Computed values

| Crystal | Space group | System | Theory | Remark | E_vac − E_CBM [eV] | experiment |
|---|---|---|---|---|---|---|
| Al2O3 (11-20) surface | R-3, rhombohedral | film thickness 7.2 Å | RPBE | - | 3.43 | Al2O3 (phase not stated): electron affinity = 1 eV |
| Ge5Si (100) surface | Imm2, orthorhombic | 8.0 Å layer with hydrogen surface passivation | DFT (PBE) | - | 3.34 | - |
| α-MoTe2 | - | atomically thin sheet, 4-layer stack | optB88-vdW | - | 4.11 | MoTe2 (P63/mmc): electron affinity = 4.14 eV (film, 5.6 nm, UPS valence edge combined with the Tauc gap) |
| CsI | - | (001) film, about 8 Å thick, with Rb for the outermost Cs | HSE03 | - | 1.61 | - |
| Tl2VCS (11-20) surface | P-6m2, hexagonal | film thickness 3.4 Å | r2SCAN+rVV10 | - | 3.08 | - |
| In3PAs2 | Imm2 | (010) surface, 6.3 Å film | HSE06 hybrid DFT | - | 4.34 | - |
| Sc3Al2N5 (001) surface | Immm, orthorhombic | film thickness 22.8 Å | SCAN | - | 2.27 | - |
| GeSn2S3Se3 | Cm, monoclinic | atomically thin sheet, 2-layer stack | rev-vdW-DF2 | doubtful | 5.56 | - |
| BiSb3Te6 | Cm, monoclinic | atomically thin sheet, 3-layer stack | PBE+D3 | doubtful | 4.34 | - |
| CdI2-type SnSe2 | - | atomically thin sheet, 3-layer stack | r2SCAN meta-GGA | - | 5.31 | SnSe2 (P-3m1): electron affinity = 5.18 eV (n-type) |
| Pb2SSe (11-20) surface | R-3m, rhombohedral | film thickness 8.5 Å | r2SCAN meta-GGA | - | 3.34 | - |
| Zn2PI | - | atomically thin sheet | HSEsol | doubtful | 3.01 | - |
| SbBr3 | C2/m | sheet, 2 layers | PBE+D3(BJ) | - | 4.23 | - |
| In2GaAs2Sb (010) surface | Imm2, orthorhombic | film thickness 19.6 Å | HSE03 | - | 4.14 | - |
| Zn3SSe2 (100) surface | Cmc21, orthorhombic | film thickness 11.7 Å | PBE+D3(BJ) | - | 3.67 | - |
| Ba2PdO3 | Immm | (010) surface, 8.3 Å film | r2SCAN+rVV10 | - | 2.73 | - |
| Sn3V2O8 | C2, monoclinic | atomically thin sheet, 1-layer | LDA+U | - | 3.46 | - |
| Ga3AlN2P2 (010) surface | Cm, monoclinic | film thickness 5.3 Å | DFT-LDA | - | 4.71 | - |
| MoS2 | - | neutral Mo vacancy in a sheet, 36-atom cell | r2SCAN meta-GGA | - | 5.64 | - |
| ZnSn2O5 (001) surface | Cmcm, orthorhombic | film thickness 15.6 Å | PBE+D3 | - | 5.86 | - |
| Hg2Zn3S5 (11-20) surface | R3m, rhombohedral | film thickness 7.8 Å | DFT (PBEsol) | - | 4.39 | - |
| WMoTe4 | C2/m | sheet, 1 layer | DFT (PBEsol) | - | 3.65 | - |
| SnGe3S5Se3 | - | atomically thin sheet | revPBE | doubtful | 5.43 | - |
| PbSe | - | thin (110)-oriented layer, approximately 13 Å thick, with Ge on the outermost Pb sites | DFT-LDA | - | 4.99 | - |
| InAs | - | thin (110)-oriented layer, thickness t ≈ 11 Å | DFT-LDA | - | 4.51 | - |
| 3C-SiC (110) surface | - | 10.8 Å layer with hydrogen surface passivation | HSE06@PBE | - | 2.92 | - |
| YInSSe2 | R3m, rhombohedral | atomically thin sheet, 1-layer | DFT-LDA | doubtful | 5.61 | - |
| AgP2BiS6 | - | atomically thin sheet | DFT (PBE) | doubtful | 4.18 | - |
| β-Ga2O3 | C2/m | (001) surface, 11.4 Å film | DFT-LDA | - | 6.24 | Ga2O3 (C2/m): electron affinity = 4 eV (approximate) |
| CdZnO2 | - | (11-20) film, about 8 Å thick (on the ordered crystal's own axes), with Sn for the outermost Cd | DFT (PBEsol) | - | 4.05 | - |
| β-GeTe (100) surface | - | film thickness 12.0 Å | DFT (PBEsol) | doubtful: the cells may differ in a second way, such as a distortion that only some of them made, so their differences needn't come from the stated change | 3.81 | GeTe (R3m): electron affinity = 4.2 eV (2e+20 carriers per cm³, from Al-Al2O3-GeTe junction, tunnelling) |
| GaAlAsP (010) surface | Cm, monoclinic | film thickness 17.7 Å | r2SCAN meta-GGA | - | 4.22 | - |